Within PBEsol+SOC, a 2D sheet of ZrTi2SnS8 (+2% biaxial strain in its plane) is found to have an electron affinity (EA) of 5.86 eV.
Within PET-OMat-S (machine-learned potential), Sc2InN3 in #164 is found to have a VRH shear modulus G of 109.7 GPa, an E_VRH of 273.4 GPa, an elastic modulus C11 of 357.8 GPa, an elastic modulus C12 of 101.8 GPa, an elastic modulus C13 of 88.37 GPa and an elastic modulus C33 of 343.8 GPa.
Bi2P2S3 in #166 was studied in RPBE (remark: without LO-TO splitting), where its top zone-centre optical mode equals 409 1/cm.
Within TPSS, Hf2TiO6 in #164 is found to have a calculated E_g of 2.02 eV.
When unstrained BPO4 (P3121) is measured, the volume is 9.48 Å³/atom (diffraction). quartz-type boron phosphate in #152 (+2% biaxial strain in the (0001) plane) was studied in MACE-MPA-0 (machine-learned potential), where its V/N equals 10.4 Å³ per atom.
Within PBE+D3(BJ), Bi3SbTe6 in #6 (+3% biaxial strain in the (001) plane) is found to have a d_max from Sb to its first coordination shell of 3.244 Å and a (001) out-of-plane strain of -3.400 %.
A 2D sheet of SnPt4Se10 was studied in PBEsol, where its calculated minimum direct band gap equals 1.082 eV.
ordered Sn0.5Ge0.5 in #166 (-1.5% biaxial strain in the (11-20) plane) was studied in PBEsol, where its calculated E_g equals 0.00 eV.
Ta3NiSi4 in Pm (-1.5% biaxial strain in the (001) plane) was studied in PBEsol, where its d_max from Ni to its first coordination shell equals 2.981 Å and its (001) out-of-plane strain equals 2.899 %.
Within PBEsol, Fe2PtNi5 in #123 (+1% uniaxial strain along [001], other dimensions held) is found to have a DOS near E_F (about ±0.2 eV) of 0.808 states/eV per atom, a DOS spin polarization near E_F of -60.00 %, a highest spin moment of any atom of 2.928 μ_B, a total energy per atom referenced to zero strain of 0.983 meV atom⁻¹ and an axial stress under uniaxial loading (tensile positive) of 3.070 GPa.
beta-Ti3Au (+2% biaxial strain in the (001) plane, other dimensions held) was studied in EAM (force field), where its total energy per atom referenced to zero strain equals 11.01 meV atom⁻¹ and its mean in-plane stress σ_∥ (positive = tensile) equals 4.593 GPa.
Within rVV10, Al2Pd3 in Fmmm (remark: doubtful: it includes the strain energy of another functional's geometry) is found to have a ΔH_f of -0.78 eV/atom.
Within PBEsol, ordered Ge0.5Si2.5N4 in #6 (-0.8% biaxial strain in the (001) plane) is found to have a calculated E_g of 4.10 eV.
NbNiSi4 in F222 (at 2 GPa) was studied in PET-MAD-S 1.6 (machine-learned potential), where its V/N equals 13.3 Å³ per atom.
Within MACE-MPA-0+D3(BJ) (machine-learned potential), ordered InP0.25As0.5Sb0.25 in #156 is found to have a lowest q = 0 optical phonon frequency ν_opt (minus sign if imaginary) of 29.74 1/cm.
Within r2SCAN, ordered Mg0.5Zn0.5O in #164 (+1.2% uniaxial strain along [11-20]) is found to have an average transverse strain of -0.294 %.
Nb3NiSe6 in #182 was studied in PBEsol (remark: not the ground state), where its magnetic moment per atom equals 0.11 μ_B/atom.
Within PBEsol, KBa2Ta3O9 in #164 is found to have a ΔH_f of -2.97 eV/atom.
Within MACE-MPA-0 (machine-learned potential), MnCoB2 in #31 is found to have a V/N of 7.7 Å³ per atom.
Within MACE-MPA-0 (machine-learned potential), HfZr2Cr in #47 (remark: without LO-TO splitting) is found to have a top zone-centre optical mode of 137 1/cm.
VMo2S3Se3 in #156 (on the lattice of NbMo2S3Se3) was studied in PBE+D3(BJ), where its avg. NN distance r_NN equals 2.436 Å and its average V-site bond length (6 nearest neighbors) equals 2.427 Å.
Sr3HfZr2O9 in P4/mmm was studied in CHGNet 0.3.0 (machine-learned potential), where its bulk modulus B equals 159 GPa.
Within PBE, Ca2TiSnO6 in P4/mmm is found to have a calculated density of 4.513 g/cc, an avg. NN distance r_NN of 2.116 Å, a lattice parameter along the a axis of 3.986 Å, a c of 7.936 Å and an average Ca-site bond length (12 nearest neighbors) of 2.815 Å.
Within MACE-MPA-0 (machine-learned potential), TiTaSi4 in #22 (-1.6% uniaxial strain along [100]) is found to have a total energy per atom referenced to zero strain of 3.554 meV atom⁻¹ and an axial stress under uniaxial loading (tensile positive) of -4.971 GPa.